Computed values

Within PBE, PbCdSeTe (R3m) (at 6 GPa) is found to have a volume of 26.5 Å³ per atom.
Within LAK, Pb₃SnS₄ (P4/mmm) ((110)-plane biaxial strain: +2.4%) is found to have a volume of 28.8 Å³ per atom.
Within GFN1-xTB (tight binding), ordered Ga₀.₅Al₀.₅P (R3m) ((0001)-plane biaxial strain: +1.5%) is found to have a volume of 22.4 Å³ per atom.
KCuH₂O₂ (Amm2) (at 6 GPa) was studied in PET-OMat-S (machine-learned potential), where its volume equals 10.6 Å³ per atom.
Zn₃SeTe₂ (P3m1) was studied in PET-OMAD-S+D3(BJ) (machine-learned potential), where its volume equals 25.2 Å³ per atom.
In2AlN3 (P3m1) was studied in PBE, where its volume equals 14.2 Å³ per atom.
Within LDA, Fe₂IrPd₃Ni₂ (Pmmm) is found to have a volume of 12.5 Å³ per atom.
Within PBEsol, LaPt₅ (P6/mmm) (+0.8% uniaxial deformation along [1-100]) is found to have a volume of 18.4 Å³ per atom. Experimentally, unstrained LaPt5 (P6/mmm) has a volume of 18.42 Å³/atom (diffraction).
Hf₂TiGeO₈ (P2) (+0.75% uniaxial deformation along [001]) was studied in r2SCAN, where its volume equals 12.4 Å³ per atom.
monoclinic HfO2 (P21/c) (at 7.5 GPa) was studied in PET-MAD-S 1.6 (machine-learned potential), where its volume equals 11.1 Å³ per atom. Experimentally, HfO2 (P21/c) at ambient pressure has a volume of 11.53 Å³/atom (diffraction).
Within PBEsol, silicon nitride (Si₃N₄) (P6₃/m) (optimized at 15 GPa from an initial P63/m cell) is found to have a volume of 9.9 Å³ per atom. When Si3N4 (P63/m) at ambient pressure is measured, the volume is 10.40 Å³/atom (295 K, diffraction).
Ge3Si (R-3m) was studied in Tersoff (force field), where its volume equals 21.9 Å³ per atom.
Ca2ScBiO6 (P4/mmm) was studied in MACE-MPA-0 (machine-learned potential), where its volume equals 14.3 Å³ per atom.
Within r²SCAN+D3(BJ), BiSbSeTe2 (Cm) (+4.5% biaxial strain in the (001) plane) is found to have a volume of 33.7 Å³ per atom.
Within PET-MAD-S 1.6 (machine-learned potential), C54 titanium disilicide (at 12 GPa) is found to have a volume of 12.9 Å³ per atom. In experiments on TiSi2 (Fddd) at ambient pressure, the volume is 14.14 Å³/atom (diffraction).
Within LDA, CaCdF4 (R-3m) (+1.5% biaxial strain in the (10-10) plane) is found to have a volume of 12.6 Å³ per atom.